Simulation summary

SrAu₃Pb (P4/nmm) by HSE06 → average volume per atom 25 Å³ per atom
CaAuF5 (P-1) by r2SCAN (remark: doubtful) → direction-averaged hole mass mh (harmonic mean) 4.007 m_0
AgInSeTe (R3m), +2.4% biaxial strain in the (0001) plane by r2SCAN (remark: doubtful) → mean magnitude of the group velocity on the Fermi surface 3.261 10⁵ m/s
C₄Se₆ (P2₁/c) by PBEsol+D3(BJ) (remark: doubtful: it includes the strain energy of another functional's geometry) → enthalpy of formation 0.7 eV/atom
Sn2GeSi (I-42d) by r2SCAN → average volume per atom 28 Å³ per atom
PtTaNbTe₆ (Cm), +3% biaxial strain parallel to (001) by r2SCAN+rVV10 → average volume per atom 29 Å³ per atom
Y₅Rh₂O₁₂ (C2/m), 4 GPa by r2SCAN → computed bandgap 0.0 eV
TiPtNi₂Si₄ (Pm), -3% axial strain in the [001] direction by PBEsol → computed bandgap 0.0 eV
CF₄ phase II, 1 GPa by PET-OMat-S+D3(BJ) (machine-learned potential) → average volume per atom 12 Å³ per atom; vs experiment: CF4 (C2/c) at ambient pressure: volume 13.32 Å³/atom (diffraction)
TaRu₄Au (F-43m), with the lattice vectors of TaFe₄Au by HSE06 → computed bandgap 0.0 eV
TaSiGe (P3₁12), -1.6% axial strain in the [0001] direction by HSE03 → average volume per atom 15 Å³ per atom
CaIn₂Te₄ (I422) by r2SCAN → computed min. direct gap 1.229 eV
RbYO₂ (R-3m), applied [11-20]–[1-100] shear of +1.12% by SevenNet-0 (machine-learned potential) → energy difference ΔE with respect to the unstrained lattice 0.377 meV per atom, shear component of the stress tensor 0.612 GPa
CS14 (R-3m), at 4 GPa by HSE06+D3 → average volume per atom 21 Å³ per atom; vs experiment: CS14 (R-3m) at ambient pressure: volume 25.30 Å³/atom (diffraction)
Ti₂InTe₄ (P2/m), with the lattice vectors of Zr₂InTe₄ by HSE06 → electronic DOS in a window of about ±0.2 eV centered on the Fermi energy 0.595 states/eV per atom, GH 13.36 GPa, aggregate Young's modulus Y (VRH) 32.21 GPa, Hill-averaged Poisson ratio 0.206, longitudinal sound velocity vl (polycrystalline) 2.673 km/s, transverse acoustic velocity vT in polycrystalline form 1.627 km/s
VCu (P4/mmm) by HSE06 → average volume per atom 12 Å³ per atom
TaCoNi (Cmcm) by optB88-vdW → enthalpy of formation -0.3 eV/atom
LiPAsN (I212121) by r2SCAN → enthalpy of formation -0.4 eV/atom
Zr4InGaC2 (R-3m) by vdW-DF3-opt2 → electronic DOS in a window of about ±0.2 eV centered on the Fermi energy 0.343 states/eV per atom
Cd3HgTe4 (Pm-3m) by HSE06 → computed bandgap 0.0 eV; vs experiment: Cd0.75Hg0.25Te (alloy, F-43m): optical gap 1.15 eV (film, electrodeposited as x = 0.72, annealed at 300 C with Hg loss, optical absorption)
HfSn2SiO8 (Pmm2) by r2SCAN-L → direction-averaged hole mass mh (harmonic mean) 2.075 m_0
FeIr₄Si₂ (R-3m) by LDA → enthalpy of formation -0.4 eV/atom
ScTaO₄ (P2₁), applied [100]–[010] shear of +1.5% by PBEsol → effective mass of electrons 1.95 m_0
Zr2Ni4GaSb (P-3m1) by r2SCAN → enthalpy of formation -0.6 eV/atom
Zn₂Hg₂SeTe₃ (P3m1) by AM05 (remark: doubtful: it includes the strain energy of another functional's geometry) → enthalpy of formation -0.3 eV/atom
MnFe₄Pt₃ (Pm), -2% biaxial strain parallel to (001) by PBEsol → electronic DOS in a window of about ±0.4 eV centered on the Fermi energy 0.977 states/eV per atom, largest local magnetic moment (spin contribution) 2.756 Bohr magnetons, energy difference ΔE with respect to the unstrained lattice 13.14 meV per atom, mean in-plane stress (negative in compression) -8.744 GPa
AgAlSe₂ (Amm2) by LDA (remark: doubtful: it includes the strain energy of another functional's geometry) → enthalpy of formation -0.4 eV/atom
Cr2S2ClI (Pmm2) by rev-vdW-DF2 → net magnetic moment μ 1.0 μB/atom
PbGe₃C₂ (P3m1), -1.5% biaxial strain parallel to (11-20) by HSE06 → electronic DOS in a window of about ±0.2 eV centered on the Fermi energy 0.077 states/eV per atom
ordered Mg₀.₂₅Zn₀.₇₅Se (P-43m) by DD-r2SCANH → computed min. direct gap 3.060 eV
Y₂VAsO₈ (I-4) by SCAN → strong-absorption onset (α = 10 μm⁻¹) 3.599 eV, optical reflectivity at a wavelength of 589 nm 14.25 %, refractive index n (λ = 589 nm) 2.213, extinction coefficient k at 589 nm 0.000, refractive index n (λ = 193 nm) 2.239, extinction coefficient k at 193 nm 0.719
Ca3LaPd4 (P4/mmm) by r2SCAN → electronic DOS in a window of about ±0.2 eV centered on the Fermi energy 0.329 states/eV per atom, GH 24.31 GPa, aggregate Young's modulus Y (VRH) 64.38 GPa, elastic tensor component C11 106.5 GPa, elastic tensor component C12 39.22 GPa, elastic tensor component C13 42.77 GPa